[GGA-PBEsol] Mo9PtRuCu in P4mm: density of states N(E) averaged over approximately EF ± 0.4 eV = 0.872 states/eV per atom
[rigid-ion Morse (force field)] SnGeSi2O8 in Imm2: lowest zone-center optical phonon frequency (negative if imaginary) = -207.9 cm-1
[GGA-PBEsol] HfPtSi in Pnma, biaxially strained by +0.5% in the (001) plane: lattice parameter a = 6.563 angstrom, lattice constant b = 3.885 angstrom, c = 7.474 angstrom, density ρ = 14.00 g/cm^3, avg. NN distance rNN = 2.550 angstrom, shortest Pt–X distance (X in the first shell) = 2.462 angstrom; vs experiment: HfPtSi (Pnma): a = 6.549, b = 3.883, c = 7.506 Å (diffraction, on the paper's own axes)
[PBE+U] Na6NiO4 in Cmc21: V/N = 14 A^3/atom
[GGA-PBEsol] eta-AuSn4 in Ccce, biaxially strained by -0.75% in the (010) plane: density of states N(E) averaged over approximately EF ± 0.2 eV = 0.432 states/eV per atom, strain energy = 0.566 meV/atom, half-trace of the in-plane stress tensor (compression negative) = -0.539 GPa
[GGA-PBE] RuPdGe2 in Pmn2_1, biaxially strained by -0.75% in the (100) plane: strain energy = 1.566 meV/atom, half-trace of the in-plane stress tensor (compression negative) = -2.114 GPa
[LDA] Fe3Cu4In in Pmmm: D(EF) = 0.907 states/eV per atom, spin polarisation near the Fermi level = -72.03 %, largest atomic spin magnetic moment = 2.439 μB
[GGA-PBEsol] Cu2MgWO6 in R3: magnetic moment per atom = 0.2 μ_B/atom
[MACE-MPA-0 (machine-learned potential)] chalcopyrite AgAlSe2: lowest zone-center optical phonon frequency (negative if imaginary) = 23.20 cm-1
[GGA-PBE] Pb3HfTi2O9 in P4mm: density ρ = 8.164 g/cm^3, avg. NN distance rNN = 2.035 angstrom, lattice parameter a = 3.924 angstrom, average nearest-neighbor distance at the 5-coordinate Hf site = 2.028 angstrom
[r²SCAN] Ge2Sb2Te5 in Cm, biaxially strained by +1.2% in the (100) plane: first-shell Te bond distance (max.) = 3.450 angstrom, lattice strain perpendicular to the (100) planes = -0.575 %
[SevenNet-l3i5 (machine-learned potential)] Pb2BiTaS6 in C2/m: Voigt–Reuss–Hill shear modulus = 12.61 GPa, VRH Young's modulus = 35.07 GPa, ν (Hill average) = 0.390, polycrystalline longitudinal elastic wave velocity vl = 3.292 km s⁻¹, S-wave velocity of the polycrystalline material = 1.397 km s⁻¹, Debye temperature from elastic wave velocities = 159.5 K
[GGA-PBEsol] Mg2Zn3O5 in R3m, biaxially strained by -2% in the (10-10) plane: lattice parameter a = 3.269 angstrom, c = 38.53 angstrom, density ρ = 4.638 g/cm^3, avg. NN distance rNN = 1.958 angstrom, shortest O–X distance (X in the first shell) = 1.953 angstrom, first-shell O bond distance (max.) = 1.975 angstrom
[optB88-vdW] ZrTe2 in P-3m1, +2.25% biaxial strain in the (0001) plane, other dimensions held: density of states N(E) averaged over approximately EF ± 0.2 eV = 0.250 states/eV per atom, mean Fermi velocity ⟨vF⟩ = 3.528 10⁵ m/s, strain energy = 9.744 meV/atom, half-trace of the in-plane stress tensor (compression negative) = 2.059 GPa
[r²SCAN] hexagonal close-packed Ti: density of states N(E) averaged over approximately EF ± 0.2 eV = 0.876 states/eV per atom, mean Fermi velocity ⟨vF⟩ = 3.230 10⁵ m/s
[GGA-PBEsol] BaPbZr2O6 in Fm-3m: electron effective mass = 0.37 m_e
[rigid-ion Morse (force field)] Ba3ZrTi2O9 in Amm2, uniaxial strain ∥ [100]: -3%, transverse dimensions constant (remark: doubtful): strain energy = 11.94 meV/atom, uniaxial stress (tension positive) = -10.03 GPa
[LDA] Ni2Cu3 in C2/m, biaxially strained by -1.2% in the (001) plane (remark: doubtful): density of states N(E) averaged over approximately EF ± 0.2 eV = 0.761 states/eV per atom
[RPBE] NbRh3 in Pm-3m: calculated band gap = 0.0 eV
[GGA-PBE] Ba2NF in P-3m1, biaxially strained by +4.5% in the (0001) plane: lattice strain perpendicular to the (0001) planes = -1.256 %
[GGA-PBEsol] V2O5 in Pmmn, using the Ta2O5 cell parameters: calculated Eg (direct) = 1.090 eV; vs experiment: unstrained V2O5 (Pmmn): smallest direct gap = 2.3 eV (powder, diffuse reflectance)
[LDA] wurtzite GaP in P63mc, +2.4% uniaxial strain along [11-20], other dimensions held: electron effective mass = 0.17 m_e; vs experiment: GaP (F-43m): electron mass = 0.25 m_e (n-type, cyclotron mass, B along [100], pulsed-field cyclotron resonance)
[GGA-PBEsol] Ta2Nb3VN6 in P3m1: formation energy = -1.3 eV atom⁻¹
[GGA-PBE] Ga2AsSb in Pmc2_1, ε_[100] = -2%, uniaxial: strain energy = 3.105 meV/atom, uniaxial stress (tension positive) = -1.820 GPa
[LDA] Ca2TiPbO6 in P4/mmm (remark: doubtful: it includes the strain energy of another functional's geometry): formation energy = -2.6 eV atom⁻¹
[PET-OMat-S (machine-learned potential)] Ge2STe in Pm, biaxially strained by -1.6% in the (100) plane: strain energy = 1.572 meV/atom, half-trace of the in-plane stress tensor (compression negative) = -0.418 GPa
[GGA-PBEsol] PbVNSb in P3m1: density of states N(E) averaged over approximately EF ± 0.2 eV = 0.588 states/eV per atom, mean Fermi velocity ⟨vF⟩ = 5.905 10⁵ m/s, spin polarisation near the Fermi level = 24.61 %, largest atomic spin magnetic moment = 1.506 μB
[r2SCAN+rVV10] SnGe4STe4 in R3m, biaxially strained by +1.5% in the (11-20) plane (remark: doubtful): direction-averaged hole mass mh (harmonic mean) = 0.179 m_e
[GGA-PBEsol] PtNi3Ge2Si2 in Pm, -1.5% equibiaxial strain in (001), other strain components zero: density of states N(E) averaged over approximately EF ± 0.2 eV = 0.334 states/eV per atom
[GGA-PBE] zinc-blende MgTe: density ρ = 3.664 g/cm^3, avg. NN distance rNN = 2.817 angstrom, lattice parameter a = 6.506 angstrom, average nearest-neighbor distance at the 4-coordinate Te site = 2.817 angstrom; vs experiment: a = 6.42 Å (zincblende); MgTe (wurtzite, P63mc): density = 3.85 g/cm³
[PBEsol+D3] AlGaAs2 in Pmn21: V/N = 23 A^3/atom
[PET-MAD-S 1.6 (machine-learned potential)] MgZnO2 in Pmn21, -0.8% uniaxial strain along [001]: strain energy = 0.251 meV/atom, uniaxial stress (tension positive) = -0.855 GPa